First-principles data

Task: estimate the DFT-PBEsol result for SiGe15 [P3m1] (+2% biaxial strain in the (0001) plane) (remark: doubtful).
Answer: energy relative to the unstrained cell 8.588 meV/atom

Q: What does DFT-PBE give for Ba1 O6 Pb1 Sn2 [P4/mmm] (uniaxially strained by -3% along [110], zero transverse strain) (remark: doubtful)?
A: The hole mass (harmonic mean over directions) is 1.422 m_e.

Task: estimate the DFT (LDA) result for Cu3 In7 Ni4 [P3m1] (remark: doubtful: it includes the strain energy of another functional's geometry).
Answer: formation energy 0.3 eV per atom

Q: What does MACE-MPA-0 (machine-learned potential) give for t-zirconium oxide (+2% biaxial strain parallel to (001), zero out-of-plane strain)?
A: The energy relative to the unstrained cell is 14.96 meV/atom and the mean in-plane stress, positive in tension is 9.823 GPa.

Task: estimate the DFT-PBE result for L12 PtNi3 [Pm-3m].
Answer: density of states within about 0.2 eV of the Fermi level 1.635 states/eV per atom, mean Fermi velocity 2.508 10⁵ m/s, spin polarisation near the Fermi level -67.39 % and largest spin moment on one atom 0.719 μB

Q: What does WC give for Cd2 Se1 Te2 Zn1 [Imm2]?
A: The mean electron effective mass is 0.06 electron masses.

Task: estimate the DFT-r2SCAN result for F6 Na2 Pd1 [Fm-3m].
Answer: formation energy -2.2 eV per atom

Q: What does revPBE+D3(BJ) give for SrPBr [I4mm]?
A: The density of states within about 0.2 eV of the Fermi level is 0.146 states/eV per atom.

Task: estimate the revPBE result for V₂N (divanadium nitride) [I4₁/amd].
Answer: density of states within about 0.2 eV of the Fermi level 0.883 states/eV per atom

Q: What does DFT-r2SCAN give for In3 S1 Te2 [P-3m1] ((0001)-plane biaxial strain: -0.75%)?
A: The lattice constant a is 4.252 Å, the lattice constant c is 10.52 Å, the density is 6.366 g/cm³, the mean distance to the nearest neighbour is 2.957 Å, the shortest distance from S to its first shell of neighbours is 2.879 Å and the longest distance from S to its first shell of neighbours is 2.879 Å.

Q: What does MACE-MPA-0 (machine-learned potential) give for Ag1 Mo1 [Cmmm]?
A: The volume is 17 Å³ per atom.

Q: What does DFT-PBEsol give for InGa3Al2N6 [P3m1]?
A: The hole mass (harmonic mean over directions) is 0.698 m_e.

Q: What does DFT-PBE give for Hf3 N4 Zr1 [Cmmm] ((001)-plane biaxial strain: -1.5%)?
A: The density of states within about 0.2 eV of the Fermi level is 0.276 states/eV per atom.

Q: What does DFT-r2SCAN give for Ba1 F2 I2 Mg1 [Cm] (remark: doubtful)?
A: The hole mass (harmonic mean over directions) is 1.032 m_e.

Q: What does DFT-PBEsol give for La2TiBiO6 [P4/mmm] (at 5 GPa)?
A: The lattice constant a is 4.155 Å, the lattice constant c is 8.130 Å, the density is 7.461 g/cm³, the mean distance to the nearest neighbour is 2.137 Å and the mean distance from the Bi site to its 6 nearest neighbours is 2.125 Å.

Task: estimate the DFT-PBE result for Hg3 S2 Se1 [P3m1] (remark: without LO-TO splitting).
Answer: highest zone-center phonon frequency 259 cm⁻¹

Task: estimate the DFT-PBE result for AgInMo2O8 [I-4] (at 15 GPa).
Answer: change in volume -11.74 %

Task: estimate the LAK result for TaVN2 [P-6] (+0.75% uniaxial strain along [1-100]) (remark: doubtful).
Answer: density of states within about 0.4 eV of the Fermi level 0.245 states/eV per atom

Q: What does DFT-PBE give for Cu6 Ge1 Sn1 [Pmm2] (remark: doubtful: it includes the strain energy of another functional's geometry)?
A: The formation energy is 0.0 eV per atom.

Q: What does SCAN give for FeCoB2 [Pmc21] (-2.4% biaxial strain in the (001) plane)?
A: The density of states within about 0.2 eV of the Fermi level is 0.326 states/eV per atom, the spin polarisation near the Fermi level is -45.78 % and the largest spin moment on one atom is 1.504 μB.

Q: What does optB88-vdW give for Re2WTiTe8 [Pm]?
A: The formation energy is -0.1 eV per atom.

Q: What does DFT-PBE give for vacancy-ordered double perovskite cesium hexachloromolybdate(IV)?
A: The bulk modulus is 9 GPa.

Q: What does MACE-MPA-0 (machine-learned potential) give for C2 Co6 Pt1 Ru1 [P4/mmm] (remark: without LO-TO splitting)?
A: The highest zone-center phonon frequency is 572 cm⁻¹.

Q: What does PW91 give for Li2 Mn1 O8 V3 [R3m]?
A: The net magnetic moment is 0.6 μB per atom.

Q: What does DFT-r2SCAN give for Pt1 Si4 Ti1 Zr2 [Pm] ((001)-plane biaxial strain: -1%)?
A: The longest distance from Ti to its first shell of neighbours is 3.267 Å and the strain normal to the (001) plane is 1.232 %.

Task: estimate the LAK result for Al1 Ga1 In2 S6 [P-6m2] (at 1 GPa).
Answer: computed smallest direct gap 1.255 eV

Q: What does LDA+U give for InMnO3 [P63/mmc] (spins alternating (0001) planes)?
A: The density of states within about 0.2 eV of the Fermi level is 0.074 states/eV per atom and the largest spin moment on one atom is 3.815 μB.
As measured, InMnO3 (P63cm) has an ordered moment of 3.25 μB (for Mn, at 1.5 K, by neutron diffraction, on a powder).

Task: estimate the DFT-PBE result for Cs2 Se2 Te1 [Cmc2₁] (+0.8% uniaxial strain parallel to [010]).
Answer: lattice constant a 8.181 Å, lattice constant b 11.97 Å, lattice constant c 8.437 Å, density 4.432 g/cm³, mean distance to the nearest neighbour 3.032 Å and shortest distance from Cs to its first shell of neighbours 3.691 Å

Task: estimate the DFT-r2SCAN result for Al4 Cu2 Ni1 Pt1 [Pmm2].
Answer: density of states within about 0.2 eV of the Fermi level 0.233 states/eV per atom

Q: What does DFT-PBEsol give for C8 Ge1 Si7 [P3m1] (-1% uniaxial strain parallel to [0001])?
A: The computed smallest direct gap is 3.225 eV.

Task: estimate the DFT-PBEsol result for Na₃PS₄ (sodium thiophosphate) [I-43m] (uniaxially strained by +4.5% along [111], zero transverse strain).
Answer: mean distance to the nearest neighbour 2.352 Å, shortest distance from S to its first shell of neighbours 2.062 Å and longest distance from S to its first shell of neighbours 2.075 Å

Task: estimate the rVV10 result for Al1 B1 N2 [Amm2] (at 1.5 GPa).
Answer: computed smallest direct gap 2.686 eV